Relaxed structures from a DFT study of interstitial W in SrTiO3 (Pm-3m)

They can include metastable forms and reference structures, such as a clean host or a free molecule. Learned potentials proposed many of the starting structures, and made any amorphous part.

A periodic cell (O36Sr12Ti12W, charge +4), relaxed in r2SCAN with forces of up to 0.23 eV/Å left:
61
Lattice="3.9067 7.8133 3.9067 3.9067 3.9067 -7.8133 -3.9067 7.8133 -3.9067" pbc="T T T"
O 1.652 11.737 -9.93
O 1.976 7.821 -9.73
Ti 1.825 9.649 -9.652
O -0.09 9.727 -9.502
O 2.156 9.838 -7.856
O 1.817 13.663 -7.861
Sr 3.888 7.826 -7.782
Sr 0.014 11.719 -7.822
Sr 3.857 15.589 -7.805
Sr -0.009 7.791 -7.69
O 3.892 5.875 -6.104
O 2.025 7.822 -5.98
O 0.008 9.798 -6.002
O 3.911 13.708 -6.042
Ti 2.108 5.888 -5.887
Ti -1.993 9.843 -5.94
Ti 1.999 9.869 -5.894
O 2.016 11.745 -5.942
O 1.885 15.593 -5.855
O 3.927 9.727 -5.787
Ti 2.067 13.681 -5.843
O 0.047 13.532 -5.621
O -0.364 6.296 -5.286
Sr 3.907 11.634 -3.957
Sr 0.019 4.041 -3.903
O 2.218 5.832 -3.884
W -1.585 7.527 -3.934
Sr 0.995 7.887 -3.871
Sr 4.109 7.875 -3.921
O -1.638 9.456 -3.928
O 5.938 9.694 -3.925
O 2.01 9.952 -3.919
Sr 0.02 11.576 -3.927
Sr 7.353 11.707 -3.921
O 2.203 13.645 -3.898
O 5.577 13.624 -3.868
O -0.387 6.288 -2.557
O -0.069 13.585 -2.278
O -1.955 11.646 -2.077
Ti 1.825 13.539 -2.082
O 3.925 9.774 -2.024
O 1.832 3.91 -1.9
Ti 2.183 5.848 -1.905
Ti -1.881 9.797 -1.891
Ti 5.84 9.75 -1.945
O 2.024 11.726 -1.892
O 5.748 11.743 -1.931
O 1.669 15.641 -1.85
O 2.15 7.794 -1.84
O 0.043 9.702 -1.84
Ti 2.064 9.809 -1.841
O -0.052 1.991 -1.698
O 1.666 5.849 -0.076
Sr 0.053 7.823 -0.044
Sr 3.91 7.836 0.016
O 2.115 9.819 0.039
O 1.354 13.656 -0.021
O 5.673 9.738 0.053
Ti 1.918 5.854 1.844
O 1.925 7.791 1.898
Ti 1.979 9.773 1.972

A periodic cell (O78Sr26Ti26W, charge +3, atomic moments summing to 0.9 μB), relaxed in r2SCAN:
131
Lattice="11.72 3.9067 0 0 11.72 -3.9067 3.9067 0 11.72" pbc="T T T"
O 3.627 10.133 -2.546
O 1.602 11.621 -2.19
O 5.648 7.858 -1.965
O 9.648 11.685 -1.951
O 7.84 13.777 -2.025
O 2.087 7.776 -1.869
Ti 6.001 9.759 -1.905
Ti 9.814 9.75 -1.907
O 6.078 11.725 -1.866
Ti 9.775 13.659 -1.888
Ti 1.858 9.647 -1.812
O 7.804 9.605 -1.74
O 11.665 13.495 -1.648
O 2.225 1.488 -0.053
O 5.938 2.187 -0.013
Sr 3.973 3.908 0.015
Sr 7.785 3.938 0.007
Sr 11.324 3.994 0.016
O 1.808 5.848 0.024
O 5.945 5.831 -0.008
O 9.615 5.86 0.002
Sr 11.69 7.841 0.027
O 2.21 9.815 -0.015
O 5.592 9.761 -0.038
O 9.899 9.755 0.018
Sr 3.97 11.74 0.02
Sr 7.838 11.72 0.048
O 9.568 13.657 0.03
Sr 3.929 7.758 0.074
Sr 7.827 7.767 0.058
Sr 11.691 11.635 0.089
O 7.787 9.774 1.75
O 11.725 13.659 1.739
O 2.013 3.797 1.82
O 11.709 5.94 1.795
Ti 1.957 5.852 1.939
O 3.89 5.855 1.852
O 1.926 7.788 1.948
O 5.863 7.798 1.931
Ti 9.803 13.676 1.948
O 3.948 1.814 2.026
Ti 2 1.916 1.966
O 5.797 3.919 2.031
O 9.829 3.895 1.997
Ti 5.869 5.884 1.984
Ti 9.783 5.887 1.992
O 9.692 7.815 1.971
Ti 1.962 9.775 2.005
Ti 5.866 9.776 1.985
Ti 9.732 9.761 1.999
O 5.839 11.719 1.963
O 9.777 11.707 1.99
Ti 5.966 2.059 2.057
O 7.798 5.811 2.066
O 3.897 9.743 2.15
O 11.694 9.693 2.119
O 1.873 1.836 3.836
O 6 1.98 3.942
Sr 3.934 3.902 3.922
Sr 7.855 3.933 3.943
Sr 11.703 3.91 3.924
O 2.072 5.781 3.886
O 5.741 5.856 3.914
O 9.864 5.889 3.91
Sr 3.878 7.751 3.876
Sr 7.813 7.752 3.894
Sr 11.753 7.764 3.883
O 6.081 9.724 3.884
O 9.487 9.761 3.948
Sr 3.882 11.742 3.895
Sr 11.726 11.714 3.9
O 9.949 13.71 3.878
O 13.471 13.668 3.877
Sr 7.824 11.727 3.958
O 3.829 9.717 5.585
O 11.701 9.668 5.663
O 3.901 1.936 5.751
O 7.808 5.796 5.768
O 5.929 7.756 5.839
O 13.694 7.783 5.817
Ti 5.703 9.654 5.792
Ti 13.715 9.739 5.839
O 5.712 11.725 5.77
O 9.892 11.742 5.794
O 13.621 11.681 5.828
Ti 13.641 13.679 5.844
Ti 9.837 13.779 5.78
Ti 5.902 1.959 5.892
O 5.835 3.891 5.869
O 9.789 3.922 5.854
O 13.647 3.901 5.87
Ti 5.889 5.837 5.869
Ti 9.771 5.876 5.889
O 11.712 5.924 5.926
Ti 13.708 5.854 5.875
O 9.6 7.868 5.879
Ti 9.876 9.768 5.861
O 11.746 13.693 5.945
O 7.811 1.947 6.04
O 3.895 5.858 5.968
O 7.607 10.096 6.391
W 6.333 11.17 7.638
O 5.733 1.987 7.842
Sr 3.911 3.912 7.812
Sr 7.851 3.938 7.799
Sr 11.74 3.965 7.795
O 9.665 5.916 7.801
O 13.771 5.864 7.805
Sr 3.803 7.69 7.822
Sr 7.797 7.846 7.82
Sr 11.75 7.819 7.801
O 13.529 9.745 7.804
O 10.032 9.809 7.824
Sr 11.913 11.765 7.808
O 13.794 13.636 7.815
O 5.935 5.807 7.852
O 5.35 9.508 7.851
Sr 8.755 11.917 7.885
O 7.858 1.958 9.644
Ti 5.876 1.984 9.73
O 13.632 3.916 9.748
O 9.824 3.955 9.66
O 3.901 5.896 9.672
O 11.696 5.978 9.66
Ti 5.905 5.838 9.79
Ti 9.774 5.907 9.77
Ti 13.679 5.905 9.769
O 13.721 7.817 9.758
O 3.895 1.969 9.93
O 5.834 3.855 9.918
O 7.802 5.757 9.878

A periodic cell (O36Sr12Ti12W, charge +3, atomic moments summing to 0.9 μB), relaxed in r2SCAN with forces of up to 0.45 eV/Å left:
61
Lattice="3.9067 7.8133 3.9067 3.9067 3.9067 -7.8133 -3.9067 7.8133 -3.9067" pbc="T T T"
Ti 1.959 9.802 -9.697
Ti 1.972 13.658 -9.73
O 1.95 15.604 -9.716
O 1.925 7.803 -9.597
Sr 3.881 3.923 -7.79
O -1.867 9.68 -7.765
O 1.8 9.798 -7.776
Sr -0.002 11.72 -7.768
O 1.997 13.646 -7.806
Sr 3.959 7.808 -7.696
O 3.912 9.725 -6.013
O 0.005 5.87 -5.868
O 1.983 7.797 -5.899
Ti 1.902 9.744 -5.859
O 1.861 11.709 -5.862
Ti 1.929 13.66 -5.852
O 3.908 13.678 -5.889
O 2.003 15.615 -5.902
O 3.91 17.62 -5.925
O 3.909 5.812 -5.792
Ti 2.061 5.978 -5.816
O -1.967 7.795 -5.758
Ti -1.893 9.75 -5.796
Ti 5.879 13.658 -5.824
O 1.886 3.89 -5.699
O 0.01 9.66 -5.729
Sr 3.929 11.661 -4.6
O -1.864 5.777 -3.853
O 1.903 5.904 -3.854
Sr -0.016 7.748 -3.862
Sr 3.958 7.849 -3.882
O 2.035 9.691 -3.896
O 5.805 9.822 -3.899
Sr 0.034 11.691 -3.882
O 5.872 13.552 -3.859
O 1.903 13.731 -3.894
Sr 3.94 15.549 -3.888
O -1.963 9.76 -3.849
Sr 0.013 3.936 -3.142
O 2.055 11.707 -2.054
O 3.929 5.938 -2.019
O 0.031 9.786 -1.957
O 0.03 1.914 -1.859
O 2.078 3.888 -1.884
Ti 2.041 5.854 -1.882
O -1.918 7.807 -1.938
O 1.952 7.799 -1.851
Ti 1.881 9.62 -1.923
Ti 5.987 9.617 -1.932
O 3.935 9.724 -1.884
W 3.925 11.703 -1.928
Ti 1.863 13.792 -1.905
O 0.029 13.603 -1.828
O 0.024 5.872 -1.734
O 2.135 5.799 0.028
Sr -0.017 7.79 -0.048
Sr 3.91 7.861 0.048
O 1.976 9.858 0.015
Sr 0.061 11.672 0.047
O 2.013 7.793 1.846
Ti 1.983 5.797 1.957

A periodic cell (O78Sr26Ti26W, charge +3, atomic moments summing to 0.9 μB), relaxed in r2SCAN with forces of up to 0.17 eV/Å left:
131
Lattice="11.72 3.9067 0 0 11.72 -3.9067 3.9067 0 11.72" pbc="T T T"
Ti 5.979 9.615 -1.962
O 7.806 9.812 -1.995
Ti 9.816 9.777 -1.964
O 2.03 11.714 -2.017
W 3.906 11.716 -1.956
O 9.778 11.731 -1.985
Ti 9.765 13.673 -1.956
O 11.723 13.701 -1.981
O 1.943 7.8 -1.918
Ti 1.845 9.61 -1.946
O 3.901 9.741 -1.933
O 11.719 9.778 -1.921
O 5.781 11.723 -1.896
O 7.807 13.645 -1.932
O 1.924 1.979 -0.01
Sr 3.904 3.895 -0.029
Sr 7.852 3.936 -0.033
O 1.99 5.829 -0.003
O 9.805 5.824 0.002
O 5.821 5.892 -0.003
Sr 3.907 7.827 0.026
Sr 7.852 7.794 0.027
Sr 11.68 7.834 -0.029
O 5.889 9.739 0.003
O 1.929 9.806 0.001
O 9.726 9.803 -0.007
Sr 7.817 11.718 0.023
Sr 11.677 11.691 0.031
O 9.786 13.643 -0.011
Sr 3.894 11.741 0.76
O 3.909 1.973 1.925
Ti 5.962 2.108 1.947
O 5.865 3.919 1.913
O 7.813 5.848 1.914
Ti 1.947 5.911 1.944
O 1.939 7.802 1.914
O 9.789 7.794 1.901
Ti 9.783 9.745 1.947
O 11.722 9.765 1.894
O 11.712 13.637 1.95
Ti 9.777 13.675 1.945
Ti 1.835 2.102 1.96
O 1.939 3.915 1.987
O 9.752 3.896 1.978
Ti 9.719 5.849 1.96
O 11.727 5.813 1.988
O 3.904 5.852 1.98
Ti 5.838 5.912 1.954
O 5.874 7.797 1.966
Ti 1.908 9.744 1.991
O 3.898 9.699 2.014
Ti 5.901 9.736 1.982
O 7.821 9.729 1.998
O 5.926 11.716 2.031
O 9.739 11.714 1.985
Sr 7.823 11.72 3.785
O 1.979 1.911 3.913
O 5.835 1.986 3.915
Sr 3.9 3.916 3.942
Sr 7.848 3.943 3.939
Sr 11.718 3.913 3.943
O 5.89 5.829 3.898
O 9.742 5.892 3.902
Sr 3.887 7.813 3.904
Sr 7.825 7.806 3.916
Sr 11.691 7.832 3.919
O 5.826 9.722 3.904
O 9.837 9.699 3.885
O 13.638 9.797 3.898
Sr 11.705 11.707 3.909
O 13.645 13.602 3.922
O 9.793 13.746 3.885
Sr 3.894 11.723 4.025
O 7.815 9.706 5.739
O 9.82 11.728 5.726
O 7.824 1.978 5.847
O 9.785 3.913 5.808
O 3.902 5.847 5.83
O 11.713 5.88 5.827
O 5.834 7.796 5.838
O 13.65 7.82 5.827
Ti 5.817 9.701 5.833
Ti 9.81 9.71 5.825
Ti 13.678 9.782 5.846
O 5.79 11.725 5.777
Ti 9.809 13.697 5.821
Ti 5.899 2.021 5.887
O 5.884 3.926 5.875
Ti 9.76 5.846 5.869
Ti 5.859 5.862 5.855
O 7.816 5.875 5.883
Ti 13.627 5.918 5.891
O 9.787 7.807 5.888
O 3.892 9.744 5.868
O 11.725 9.747 5.887
O 13.653 11.715 5.906
O 11.725 13.71 5.857
Ti 13.659 13.674 5.865
O 3.902 2.018 5.976
O 13.617 3.899 5.987
Sr 7.823 11.703 7.046
O 5.889 2.001 7.811
Sr 3.892 3.917 7.8
Sr 7.831 3.907 7.81
Sr 11.733 3.921 7.807
O 9.8 5.829 7.816
O 5.829 5.892 7.815
O 13.6 5.928 7.83
Sr 3.87 7.777 7.776
Sr 7.817 7.808 7.773
Sr 11.746 7.796 7.796
O 5.881 9.734 7.799
O 13.697 9.734 7.812
O 9.739 9.811 7.799
Sr 11.719 11.713 7.773
O 9.787 13.634 7.805
O 13.65 13.705 7.818
O 3.896 1.993 9.718
Ti 5.816 1.988 9.738
O 7.819 2.023 9.699
O 5.844 3.924 9.749
O 13.699 3.913 9.731
O 7.814 5.869 9.733
O 9.781 7.802 9.726
O 9.778 3.918 9.801
Ti 5.882 5.809 9.759
Ti 9.77 5.809 9.77
O 11.716 5.859 9.82
Ti 13.653 5.883 9.771
O 13.648 7.833 9.814
Sr 3.902 0.004 11.695

A periodic cell (O36Sr12Ti12W, charge +3, net moment 1 μB), relaxed in HSE06 with forces of up to 0.13 eV/Å left:
61
Lattice="3.9067 7.8133 3.9067 3.9067 3.9067 -7.8133 -3.9067 7.8133 -3.9067" pbc="T T T"
O 1.587 11.686 -10.021
O 1.975 7.827 -9.685
Ti 1.813 9.685 -9.654
O -0.115 9.695 -9.487
O 2.148 9.86 -7.873
O 1.848 13.621 -7.928
Sr 3.892 7.839 -7.772
Sr 0.032 11.741 -7.836
Sr 3.802 15.543 -7.805
Sr -0.02 7.785 -7.672
O 3.852 5.908 -6.072
O 0.01 9.855 -6.028
O 2.047 11.743 -5.957
O 3.905 13.729 -6.024
O 1.977 7.85 -5.933
Ti -1.937 9.843 -5.929
Ti 2.021 9.878 -5.88
O 5.805 11.702 -5.88
O 1.859 15.598 -5.865
Ti 2.083 5.909 -5.843
O 3.924 9.709 -5.811
Ti 2.08 13.672 -5.765
Ti 5.898 13.719 -5.803
O 0.039 13.516 -5.659
O -0.267 6.222 -5.315
W -1.512 7.337 -4.093
O -1.662 9.363 -3.99
O 2.026 9.958 -3.957
Sr 0.035 4.035 -3.877
O 2.195 5.873 -3.876
Sr 4.125 7.84 -3.937
O 5.931 9.705 -3.925
Sr 0.045 11.612 -3.892
Sr 3.914 11.656 -3.915
Sr 7.37 11.753 -3.867
O 2.172 13.613 -3.929
O 5.587 13.647 -3.852
Sr 0.953 7.967 -3.785
O -0.384 6.241 -2.577
O -0.119 13.63 -2.264
O -1.939 11.605 -2.111
O 1.788 15.681 -2.053
O 3.917 9.796 -2.007
Ti 1.762 13.621 -1.976
O 1.818 3.916 -1.888
Ti 2.193 5.864 -1.89
Ti -1.865 9.732 -1.943
O 0.048 9.656 -1.882
Ti 5.847 9.744 -1.911
O 1.979 11.7 -1.913
O 5.759 11.767 -1.929
O 2.166 7.787 -1.847
Ti 2.083 9.877 -1.8
O -0.063 1.96 -1.715
O 1.689 5.868 -0.073
Sr 0.066 7.843 -0.016
Sr 3.905 7.872 0.027
O 5.658 9.81 0.038
O 1.354 13.525 0.019
O 2.089 9.818 0.055
Ti 1.915 5.884 1.874

A periodic cell (O36Sr12Ti12W, charge +3, net moment 1 μB), relaxed in DD-RSH-CAM:
61
Lattice="3.9067 7.8133 3.9067 3.9067 3.9067 -7.8133 -3.9067 7.8133 -3.9067" pbc="T T T"
O 1.598 11.689 -10.014
O 1.967 7.828 -9.692
Ti 1.796 9.682 -9.662
O -0.121 9.704 -9.5
O 2.13 9.851 -7.875
O 1.863 13.622 -7.928
Sr 3.901 7.835 -7.769
Sr 0.04 11.736 -7.83
Sr 3.806 15.554 -7.8
Sr -0.017 7.782 -7.667
O 3.859 5.903 -6.059
O 0.007 9.849 -6.01
O 3.904 13.727 -6.011
O 1.985 7.842 -5.925
Ti -1.946 9.839 -5.929
Ti 2.024 9.873 -5.887
O 2.05 11.738 -5.95
O 5.805 11.703 -5.875
O 1.865 15.6 -5.869
Ti 2.094 5.905 -5.843
O 3.924 9.713 -5.832
Ti 2.077 13.666 -5.767
Ti 5.887 13.723 -5.813
O 0.051 13.519 -5.668
O -0.284 6.221 -5.307
W -1.513 7.349 -4.088
O -1.689 9.371 -3.989
O 2.032 9.941 -3.963
Sr 0.042 4.038 -3.877
O 2.194 5.871 -3.87
Sr 4.136 7.845 -3.94
O 5.912 9.714 -3.925
Sr 0.055 11.613 -3.888
Sr 3.909 11.652 -3.918
Sr 7.366 11.748 -3.872
O 2.167 13.618 -3.934
O 5.612 13.649 -3.854
Sr 0.955 7.954 -3.785
O -0.408 6.237 -2.582
O -0.119 13.634 -2.254
O -1.938 11.604 -2.102
O 3.913 9.8 -1.99
Ti 1.763 13.618 -1.986
O 1.786 15.687 -2.041
O 1.837 3.916 -1.888
Ti 2.21 5.857 -1.887
Ti -1.865 9.734 -1.944
O 0.042 9.652 -1.895
Ti 5.838 9.74 -1.906
O 1.971 11.695 -1.911
O 5.768 11.77 -1.932
O 2.167 7.779 -1.85
Ti 2.076 9.877 -1.804
O -0.068 1.975 -1.737
O 1.703 5.868 -0.073
Sr 0.069 7.845 -0.008
Sr 3.905 7.88 0.035
O 2.071 9.811 0.048
O 5.678 9.807 0.036
O 1.342 13.55 0.015
Ti 1.924 5.884 1.869

A periodic cell (O36Sr12Ti12W, charge +2), relaxed in DD-RSH-CAM with forces of up to 0.22 eV/Å left:
61
Lattice="3.9067 7.8133 3.9067 3.9067 3.9067 -7.8133 -3.9067 7.8133 -3.9067" pbc="T T T"
O 1.948 11.658 -9.768
Ti 2.006 9.615 -9.688
Sr 0.01 11.742 -7.887
Sr 3.902 7.742 -7.811
Sr 0.029 7.779 -7.777
O -1.92 9.726 -7.805
O 1.963 9.771 -7.842
O 1.948 13.707 -7.76
O 3.928 9.775 -5.967
Ti -1.983 9.905 -5.992
O 3.91 5.837 -5.908
Ti 2.009 5.856 -5.903
O 2.049 7.819 -5.923
O 0.064 9.802 -5.887
Ti 1.974 9.832 -5.915
O 2.027 11.733 -5.855
Ti 1.97 13.685 -5.922
O 3.896 13.763 -5.865
O 3.873 17.526 -5.867
O 1.918 3.909 -5.825
O -0.004 5.888 -5.831
O 0.025 13.609 -5.819
O 1.873 15.628 -5.827
O -1.929 7.854 -5.717
Sr 0.042 3.98 -3.969
O -1.939 9.875 -3.997
Sr 0.035 11.67 -3.959
Sr 7.058 11.661 -3.992
O 2.067 5.843 -3.903
O -1.958 5.918 -3.872
Sr 0.775 7.828 -3.936
Sr 4.028 7.83 -3.938
O 5.733 9.722 -3.886
O 2.088 9.822 -3.907
Sr 3.831 11.702 -3.949
O 1.974 13.706 -3.865
O 5.804 13.694 -3.928
W -1.946 7.921 -3.824
O -1.937 3.909 -1.965
O 1.975 3.917 -2.021
Ti 5.871 9.701 -1.958
O 0.043 9.768 -1.984
Ti 1.965 13.578 -2.046
O 0.031 5.84 -1.945
Ti 2.03 5.84 -1.945
O 2.056 7.819 -1.902
Ti 2.027 9.777 -1.917
Ti -1.887 9.851 -1.916
O 1.954 11.752 -1.932
O -0.009 13.727 -1.941
O 3.894 9.814 -1.849
O 1.995 5.827 -0.032
Sr 0.038 7.804 -0.042
Sr 3.901 7.795 -0.009
O 1.899 9.829 -0.009
Sr -0.002 11.774 -0.022
Ti 1.92 5.797 1.845
O 1.853 7.858 1.843
Ti 1.907 9.761 1.867
O 3.904 9.785 1.887
O 1.966 3.976 1.951

A periodic cell (O36Sr12Ti12W, charge +1, net moment 1 μB), relaxed in DD-RSH-CAM with forces of up to 0.26 eV/Å left:
61
Lattice="3.9067 7.8133 3.9067 3.9067 3.9067 -7.8133 -3.9067 7.8133 -3.9067" pbc="T T T"
O 2.033 11.713 -9.684
Sr 0 11.747 -7.858
Sr 0.036 7.795 -7.81
Sr 3.883 7.782 -7.832
O -1.888 9.761 -7.82
O 1.908 9.76 -7.821
O 1.945 13.714 -7.807
Sr 3.882 15.662 -7.824
Ti 2.007 9.818 -5.962
O 3.913 9.821 -6
O 3.912 5.767 -5.938
Ti 1.986 5.861 -5.88
O 2.085 7.813 -5.914
Ti -1.92 9.828 -5.883
O 1.949 11.726 -5.881
Ti 1.974 13.68 -5.904
O 3.889 13.675 -5.891
O 1.973 15.639 -5.851
O 3.887 17.637 -5.919
O 0.004 5.96 -5.82
O 5.807 7.833 -5.835
O 0.034 9.723 -5.825
O 0.032 13.685 -5.842
O 5.81 15.63 -5.824
Sr 3.818 11.72 -3.959
Sr 0.054 3.958 -3.919
O 2.064 5.859 -3.922
Sr 4.036 7.818 -3.904
W -1.934 7.856 -3.87
Sr 0.775 7.858 -3.923
O 5.715 9.737 -3.926
O 2.116 9.809 -3.901
O -1.944 9.931 -3.941
Sr 0.065 11.699 -3.934
Sr 7.059 11.674 -3.942
O 1.981 13.676 -3.903
O 5.778 13.687 -3.924
O -0.012 2.011 -1.98
O 2.021 3.92 -2.043
Ti -1.939 5.828 -1.962
O 0.027 5.821 -1.96
Ti -1.919 9.786 -1.979
O 0.033 9.809 -2.004
O 2.021 11.732 -1.999
Ti 1.978 13.631 -2
O 1.882 15.64 -1.957
Ti 2.019 5.823 -1.918
O 2.006 7.818 -1.872
Ti 5.852 9.724 -1.89
Ti 2.03 9.816 -1.922
O 5.753 11.731 -1.927
O -0.015 13.643 -1.935
O 3.919 9.737 -1.833
O 2.004 5.778 -0.028
Sr 0.061 7.841 -0.036
Sr 3.898 7.794 0.015
O 1.913 9.862 -0.01
O 1.963 13.588 -0.008
O 1.922 7.831 1.833
Ti 1.925 5.794 1.887
Ti 1.935 9.819 1.883

A periodic cell (O36Sr12Ti12W, charge +1, net moment 3 μB), relaxed in DD-RSH-CAM with forces of up to 0.22 eV/Å left:
61
Lattice="3.9067 7.8133 3.9067 3.9067 3.9067 -7.8133 -3.9067 7.8133 -3.9067" pbc="T T T"
O 2.003 11.709 -9.618
Sr 0.003 11.745 -7.858
Sr 0.032 7.794 -7.803
O 1.911 9.724 -7.816
O -1.892 9.797 -7.825
O 1.946 13.736 -7.796
Ti 2.003 9.81 -5.953
O 3.914 9.801 -5.983
O 3.913 5.774 -5.941
Ti 1.99 5.86 -5.88
O 2.073 7.808 -5.887
Ti -1.927 9.812 -5.895
O 1.958 11.72 -5.894
Ti 1.978 13.68 -5.911
O 3.891 13.693 -5.888
O 3.885 17.636 -5.924
O 0 5.947 -5.816
O 5.825 7.841 -5.836
O 0.032 9.724 -5.819
O 0.029 13.67 -5.837
O 1.959 15.644 -5.833
O 5.829 15.631 -5.839
Sr 3.819 11.717 -3.961
Sr 7.13 11.677 -3.961
Sr 0.05 3.965 -3.919
O 2.059 5.87 -3.923
Sr 0.715 7.845 -3.916
Sr 4.037 7.822 -3.904
W -1.943 7.858 -3.87
O 2.099 9.79 -3.906
O 5.73 9.76 -3.921
O -1.943 9.929 -3.942
Sr 0.054 11.69 -3.931
O 1.978 13.648 -3.906
O 5.787 13.675 -3.921
O -0.008 1.987 -1.973
O 2.001 3.923 -2.033
O 0.022 5.848 -1.966
Ti -1.913 9.769 -1.969
O 0.027 9.779 -2.004
O 1.998 11.731 -1.993
O 5.769 11.736 -1.954
Ti 1.976 13.65 -2.016
O 1.913 15.642 -2.038
Ti -1.93 5.841 -1.944
Ti 2.023 5.82 -1.923
O 2.018 7.818 -1.9
Ti 5.857 9.732 -1.896
Ti 2.024 9.811 -1.928
O 3.913 9.76 -1.851
O -0.015 13.672 -1.933
Sr -0.018 3.867 -0.021
O 1.993 5.798 -0.027
Sr 0.065 7.834 -0.039
Sr 3.899 7.799 0.019
O 1.92 9.843 -0.009
Sr -0.007 11.763 -0.017
O 1.957 13.599 -0.005
Ti 1.932 5.794 1.893
O 1.907 7.836 1.864
Ti 1.937 9.816 1.89

A periodic cell (O36Sr12Ti12W, charge +3, atomic moments summing to 0.9 μB), relaxed in r2SCAN with forces of up to 0.15 eV/Å left:
61
Lattice="3.9067 7.8133 3.9067 3.9067 3.9067 -7.8133 -3.9067 7.8133 -3.9067" pbc="T T T"
O 1.601 11.682 -10.013
O 2.002 7.823 -9.686
Ti 1.825 9.684 -9.661
O -0.099 9.696 -9.474
O 2.177 9.864 -7.866
O 1.838 13.629 -7.904
Sr 3.888 7.828 -7.767
Sr 0.021 11.743 -7.825
Sr 3.809 15.535 -7.815
Sr -0.026 7.786 -7.692
O 3.861 5.905 -6.072
O 0.006 9.854 -6.021
O 2.04 11.748 -5.963
O 3.908 13.736 -6.029
O 1.975 7.859 -5.945
Ti -1.953 9.832 -5.922
Ti 2.018 9.87 -5.889
O 5.798 11.703 -5.876
O 1.856 15.599 -5.862
Ti 2.042 5.903 -5.838
O 3.923 9.698 -5.781
Ti 2.051 13.669 -5.788
Ti 5.883 13.704 -5.81
O 0.028 13.521 -5.655
O -0.229 6.216 -5.318
W -1.491 7.329 -4.089
O -1.649 9.37 -3.978
Sr 0.02 4.009 -3.875
O 2.2 5.878 -3.88
Sr 4.114 7.831 -3.93
O 5.954 9.696 -3.93
O 2.014 9.983 -3.944
Sr 0.033 11.628 -3.902
Sr 3.91 11.663 -3.923
Sr 7.377 11.755 -3.868
O 2.182 13.612 -3.919
O 5.575 13.649 -3.854
Sr 0.953 7.99 -3.793
O -0.325 6.242 -2.561
O -0.097 13.638 -2.273
O -1.934 11.622 -2.111
O 1.802 15.669 -2.057
O 3.92 9.794 -2.035
Ti 1.776 13.609 -2.002
O 1.8 3.921 -1.889
Ti 2.142 5.864 -1.893
Ti -1.891 9.733 -1.949
O 0.044 9.662 -1.875
Ti 5.844 9.743 -1.919
O 1.988 11.717 -1.903
O 5.753 11.764 -1.93
O 2.161 7.803 -1.843
Ti 2.07 9.867 -1.822
O -0.048 1.943 -1.692
O 1.665 5.875 -0.064
Sr 0.06 7.854 -0.008
Sr 3.901 7.866 0.022
O 5.652 9.814 0.027
O 1.363 13.52 0.021
O 2.103 9.816 0.054
Ti 1.919 5.868 1.889

A periodic cell (O36Sr12Ti12W, charge +5, atomic moments summing to 0.9 μB), relaxed in r2SCAN:
61
Lattice="3.9067 7.8133 3.9067 3.9067 3.9067 -7.8133 -3.9067 7.8133 -3.9067" pbc="T T T"
Sr 0.007 11.57 -7.855
O 2.194 5.852 -7.793
Sr 0.99 7.946 -7.763
O 2.029 9.974 -7.82
O 2.21 13.645 -7.814
Sr 3.891 15.602 -7.682
Ti 1.784 13.536 -6.043
O 3.923 17.594 -5.992
O 5.796 7.775 -5.871
O 3.932 9.776 -5.916
Ti 5.841 9.763 -5.865
Ti 2.192 5.859 -5.816
O 2.149 7.801 -5.757
O 0.049 9.692 -5.756
Ti -1.87 9.791 -5.813
O 2.039 11.745 -5.766
O 5.757 11.744 -5.827
Ti 2.076 9.819 -5.73
O 1.617 15.6 -5.724
O 3.959 5.725 -5.633
O 3.515 14.146 -5.252
O 1.667 5.856 -3.99
O -2.077 9.739 -3.967
Sr -0.021 3.928 -3.874
O -1.735 5.929 -3.941
Sr -3.898 7.815 -3.907
Sr 0.062 7.834 -3.94
Sr 3.907 7.845 -3.9
O 2.117 9.812 -3.865
Sr -0.054 11.67 -3.909
Sr 3.943 11.848 -3.897
O 1.276 13.691 -3.924
W 2.344 15.241 -3.936
O 2.32 17.18 -3.931
O 5.679 9.716 -3.841
O 3.497 14.114 -2.589
O 3.835 5.745 -2.309
O 1.957 3.817 -2.094
Ti 1.908 5.865 -2.069
O 0.01 9.801 -2.134
O 1.616 15.613 -2.15
Ti -1.907 5.977 -1.973
O -1.891 7.837 -2.037
O 1.933 7.792 -2.009
Ti -1.838 9.787 -1.965
Ti 5.818 9.839 -2.032
O 0.029 5.816 -1.879
Ti 1.977 9.783 -1.926
O 1.985 11.739 -1.944
O 5.76 11.715 -1.895
Ti 1.794 13.552 -1.797
O 3.865 9.811 -1.691
O -0.089 13.616 -1.653
Sr 0.01 7.739 -0.051
Sr 0.213 3.969 -0.023
O 2.044 5.796 -0.014
Sr 3.428 7.844 -0.015
O 1.679 9.737 0.04
O 3.904 9.783 1.709
Ti 2.125 9.808 1.942
O 2.023 11.729 1.86
